DFT results

intermetallic Mg₃InHf₄Co₆ in Pm / PET-OMat-S (machine-learned potential) / K_0: 111 GPa
manganese titanium gallium sulfide (Mn₂Ti₃GaS₈) in R3̄m / GGA-PBEsol (remark: not the ground state) / K_0: 83 GPa
mercury(II) telluride (HgTe) in Pnma / rev-vdW-DF2 / K_0: 21 GPa; vs lab value: HgTe (F-43m): bulk modulus 42.3 GPa
BaNbAs₂O₈ in P3̄m1 / MACE-MPA-0 (machine-learned potential) / K_0: 55 GPa
ordered Ba₅N₂Se₀.₅S₁.₅ in P1 / PET-OMAD-S (machine-learned potential) / K_0: 35 GPa
intermetallic CoFePdNi in P2/m / r²SCAN (remark: doubtful: the cell isn't fully relaxed) / K_0: 181 GPa
V₃Co₄Ge₂Si₂ in Immm / r²SCAN / K_0: 209 GPa
intermetallic HfMo₅ in Cmmm / HSE / K_0: 245 GPa